Calculated properties

crystal  symmetry  case  lab value  method  remark  result
orthorhombic Y3Ni2Ga9  No. 71  (123) surface  -  r2SCAN meta-GGA  -  adsorption energy of the undissociated H2 molecule with the r²SCAN meta-GGA -0.24 eV
Er3Pd4Al4  Immm  -  -  r2SCAN meta-GGA  -  cell volume per atom 18.6 A^3/atom
ErCoSi2  Cmcm  -  -  r2SCAN meta-GGA  -  theoretical density 7.45 g/cm³; ΔE vs. competing phases 2 meV/atom; density of states at the Fermi energy 0.43 per eV per atom
Mg2PN3  Cmc21  Ru on P's site  -  the study of a defect (r²SCAN, against HSE06's band edges)  -  ΔEf of the defect at midgap under optimal growth conditions for its formation 3.32 eV
tetragonal VIr  -  -  -  r2SCAN meta-GGA  -  largest atom-resolved magnetic moment 0.68 Bohr magnetons; volume magnetization μ0M 0.00 T; abs(P(EF)) 0.00 %; FM stabilisation energy against the most favourable competing order -14 meV per magnetic atom
tetragonal Ag2BeGeSe4  No. 82  -  -  r2SCAN meta-GGA  -  calculated bandgap energy 1.13 eV
Nd2Hf2O7  Fd-3m  -  -  r2SCAN meta-GGA  -  ε∞ (r2SCAN) 4.28
hexagonal Nb3Te4  No. 176  -  -  DFT-LDA  -  rigidity modulus 45 GPa; Young's modulus 112 GPa
cubic BaSrHfSnO6  No. 216  -  -  HSE06 hybrid DFT  -  magnetization M 0.00 μ_B/atom
brannerite-type zinc metavanadate  -  -  bulk modulus 129 GPa (monoclinic ambient phase, 300 K, high-pressure synchrotron powder XRD)  r²SCAN+U  -  K0 63 GPa
In(OH)3  R-3  start: r²SCAN  In(OH)3 (Im-3): band gap 5.15 eV  GW (G0W0 from r²SCAN)  -  calculated bandgap energy 5.64 eV
hexagonal Fe3GaAl2  No. 194  (11-20) surface  -  r2SCAN meta-GGA  -  work function φ 3.75 eV
orthorhombic LuNiGa4  No. 63  -  -  r2SCAN meta-GGA  -  cell volume per atom 16.3 A^3/atom
tetragonal K3NaSn3Se8  No. 125  neutral V_Se defect, Se-rich  -  r²SCAN+rVV10  -  formation energy 1.41 eV
triclinic CoNi7Si8  No. 2  (10-1) surface, spin-paired calculation  -  DFT (PBEsol)  -  surface formation energy 2.15 J/m²
Hf6Ni16Si7  Fm-3m  -  -  r2SCAN meta-GGA  -  formation energy -0.79 eV atom⁻¹
monoclinic Hf2NiAs  No. 11  -  -  r2SCAN meta-GGA  -  K0 162 GPa
Ag2TiO3  C2/c  (010) surface  -  r2SCAN meta-GGA  -  surface formation energy 0.75 J/m²
triclinic Pd13B2  No. 2  (03-2) surface  -  RPBE  -  surface formation energy 1.26 J/m²
orthorhombic Ag16Sn7IrTe8S16  No. 42  (110) surface  -  r²SCAN+rVV10  perhaps lowered by a distortion  surface formation energy 0.44 J/m²
half-Heusler ZrPdSn  -  -  density 8.32 g/cm³ (AgAsMg type, powder, X-ray density)  r²SCAN+rVV10  -  theoretical density 8.26 g/cm³; ΔE vs. competing phases -143 meV/atom; cohesive energy 5.50 eV atom⁻¹
rhombohedral Bi16Sc15SbO48  No. 146  -  -  r²SCANh  -  magnetization M 0.00 μ_B/atom
monoclinic Cu2GaS3  No. 9  neutral V_Cu defect, Cu-rich  -  r²SCAN+rVV10  -  formation energy 1.62 eV
tetragonal Zr3Ge2  No. 127  -  -  r2SCAN meta-GGA  -  formation energy -0.90 eV atom⁻¹